Computed values

The (11-20) surface of BaCu2Se2 in P-3m1 (10.4 Å film) was studied in r²SCAN+D4, where its calculated minimum direct band gap equals 1.157 eV. Experiment gives BaCu2Se2 (Pnma) an optical gap of 1.8 eV (roughly, at room temperature, by optical transmission and diffuse reflectance, on a polycrystal).
Co11Si5 in Pm-3m was studied in PBEsol+DMFT, where its maximum dynamically screened moment of a d shell in the paramagnetic state equals 1.494 μ_B, its max. d-shell μ_inst equals 1.785 μ_B and its quasiparticle mass enhancement 1/Z equals 4.244.
Within DFT (PBEsol), the H_i^{×} defect in CrAs2 in No. 34 (supercell of 36 atoms) is found to have a maximum atomic displacement in the host lattice of 0.105 Å.
Within HSE06 hybrid DFT, Ca4Pb6As6O24BrCl in No. 147 (remark: doubtful) is found to have a harmonic mean of the directional hole effective masses of 1.838 mₑ.
The (10-10) surface of Mg3Ir2RhGa3 in P-62m (6.3 Å film) was studied in r2SCAN meta-GGA, where its electronic density of states near the Fermi level (within about 0.2 eV) equals 0.372 states/eV per atom.
Within HISS, the In3Sn (111) surface in No. 221 (thickness t = 13.6 Å) is found to have a calculated energy band gap of 0.00 eV. In the lab, bulk In3Sn (I4/mmm) shows a band gap of 0 eV (a metal, no gap).
Mn substituting for Ta in TaPtZn2 in P4mm (1 in 8) was studied in BEEF-vdW, where its electronic density of states near the Fermi level (within about 0.4 eV) equals 0.394 states/eV per atom, its spin polarisation of the electronic states near the Fermi level equals -1.04 %, its total spin magnetic moment of the cell equals 2.249 μ_B and its largest local magnetic moment (spin contribution) equals 2.862 μ_B.
FeCoHfSi2 in No. 119 was studied in HSE06 hybrid DFT, where its electronic density of states near the Fermi level (within about 0.2 eV) equals 0.298 states/eV per atom.
The O_i^{×} defect in Cd6ZnTe7 in No. 160 (42 atoms per supercell, pure elements as reference) was studied in DFT (PBEsol), where its formation enthalpy equals -0.75 eV.
A sheet of SiAsS in P-1 (4 layers) was studied in HSE06+D3 (remark: doubtful: the cell may not be fully relaxed), where its conduction-band effective mass equals 0.35 mₑ.
the Ra2Si (111) surface in No. 225 (thickness t = 9.3 Å) was studied in HSE06 hybrid DFT (remark: doubtful: the gap is so narrow that the bands may be crossed or inverted), where its calculated minimum direct band gap equals 0.716 eV.
Within HSE06 hybrid DFT, the YPd2Si2 (100) surface in No. 139 (thickness t = 6.1 Å) is found to have an electronic density of states near the Fermi level (within about 0.2 eV) of 0.482 states/eV per atom.
Within r²SCAN+D3(BJ), the Br_Cl defect (site 1 of 2) in Bi2STeCl2 in No. 156 (site fraction 1/8) is found to have a substitutional energy of 0.23 eV.
Within N12-SX, the Mg2CdSe3 (010) surface in No. 9 (thickness t = 19.0 Å) is found to have a calculated minimum direct band gap of 3.132 eV.
the Sr4SbBr5 (010) surface in No. 12 (thickness t = 6.9 Å) was studied in r2SCAN meta-GGA, where its conduction band minimum below the vacuum level equals 2.65 eV.
Within r2SCAN meta-GGA, the CaAg3In (100) surface in No. 107 (thickness t = 6.2 Å) is found to have a ⟨d_NN⟩ of 2.789 Å, a geometric slab thickness excluding atomic radii of 4.735 Å and a shortest interatomic distance of 2.695 Å.